We ran the RPA on formation and cohesion (on r²SCAN's orbitals) on LiSrP in P63/mmc and found that its cohesive energy by the RPA is 3.25 eV per atom and its formation energy by the RPA is -1.149 eV per atom.
We ran the RPA on formation and cohesion (on r²SCAN's orbitals) on ZrTi2H4 in Fd-3m and found that its cohesive energy by the RPA is 3.93 eV per atom.
When NaIrF5 in C2/c is calculated with the RPA on formation and cohesion (on r²SCAN's orbitals), the cohesive energy by the RPA is 3.58 eV per atom and the formation energy by the RPA is -1.89 eV per atom.
When Ca3BN3 in P4/mmm is calculated with the RPA on formation and cohesion (on r²SCAN's orbitals), the cohesive energy by the RPA is 4.67 eV per atom and the formation energy by the RPA is -1.15 eV per atom.
When CrB-type HfAl is calculated with the RPA on formation and cohesion (on r²SCAN's orbitals), the cohesive energy by the RPA is 5.18 eV per atom and the formation energy by the RPA is -0.39 eV per atom. In experiments on HfAl (Cmcm), the formation enthalpy is -79.79 kJ/mol (direct synthesis calorimetry).
We ran the RPA on formation and cohesion (on r²SCAN's orbitals) on cyclodecasulfur (elemental sulfur) and found that its cohesive energy by the RPA is 2.69 eV per atom and its formation energy by the RPA is 0.05 eV per atom. Experimentally, S (Fddd) has a cohesive energy of 2.86 eV per atom (0 K). Experimentally, S (monoclinic, P21/c) has a formation enthalpy of 0.3 kJ/mol (298 K).
When tetragonal SrC2 in I4/mmm is calculated with the RPA on formation and cohesion (on r²SCAN's orbitals), the cohesive energy by the RPA is 5.49 eV per atom and the formation energy by the RPA is -0.24 eV per atom. In experiments on it, the formation enthalpy is -18 kcal/mol (298 K).
When CuInGeSe4 in I-4 is calculated with the RPA on formation and cohesion (on r²SCAN's orbitals), the cohesive energy by the RPA is 3.19 eV per atom and the formation energy by the RPA is -0.463 eV per atom.
When Sc3Se2S2 in C2/m is calculated with the RPA on formation and cohesion (on r²SCAN's orbitals), the cohesive energy by the RPA is 5.19 eV per atom and the formation energy by the RPA is -2.04 eV per atom.
When ScTi3N4 in Cmmm is calculated with the RPA on formation and cohesion (on r²SCAN's orbitals), the cohesive energy by the RPA is 6.44 eV per atom.
When barium aluminum borate difluoride in P63/m is calculated with the RPA on formation and cohesion (on r²SCAN's orbitals), the cohesive energy by the RPA is 5.90 eV per atom and the formation energy by the RPA is -3.47 eV per atom.
We ran the RPA on formation and cohesion (on r²SCAN's orbitals) on Li2CaSiSe4 in I-42m and found that its cohesive energy by the RPA is 3.63 eV per atom and its formation energy by the RPA is -1.33 eV per atom.
When HfTi3 in P6/mmm is calculated with the RPA on formation and cohesion (on r²SCAN's orbitals), the cohesive energy by the RPA is 5.01 eV per atom.
When Cu3In in P63/mmc is calculated with the RPA on formation and cohesion (on r²SCAN's orbitals), the cohesive energy by the RPA is 3.11 eV per atom.
When NbAg2 in P6/mmm is calculated with the RPA on formation and cohesion (on r²SCAN's orbitals), the cohesive energy by the RPA is 3.92 eV per atom and the formation energy by the RPA is 0.23 eV per atom.
We ran the RPA on formation and cohesion (on r²SCAN's orbitals) on C3H6ON2 in I41/a and found that its cohesive energy by the RPA is 4.22 eV per atom and its formation energy by the RPA is -0.28 eV per atom.
We ran the RPA on formation and cohesion (on r²SCAN's orbitals) on Pd3Te8 in R-3 and found that its cohesive energy by the RPA is 2.82 eV per atom and its formation energy by the RPA is -0.23 eV per atom.
We ran the RPA on formation and cohesion (on r²SCAN's orbitals) on ilmenite lithium metaniobate and found that its cohesive energy by the RPA is 5.83 eV per atom and its formation energy by the RPA is -2.67 eV per atom. In experiments on LiNbO3 (hexagonal, R3c), the formation enthalpy is -2.8299 eV/atom (298 K).
We ran the RPA on formation and cohesion (on r²SCAN's orbitals) on MgCo3O6 in C2/m and found that its cohesive energy by the RPA is 4.37 eV per atom.
We ran the RPA on formation and cohesion (on r²SCAN's orbitals) on Ag2CuNbTe4 in P-42m and found that its cohesive energy by the RPA is 3.35 eV per atom and its formation energy by the RPA is -0.279 eV per atom.
When SrCa3Ru4O12 in Pm is calculated with the RPA on formation and cohesion (on r²SCAN's orbitals), the cohesive energy by the RPA is 5.05 eV per atom and the formation energy by the RPA is -1.95 eV per atom.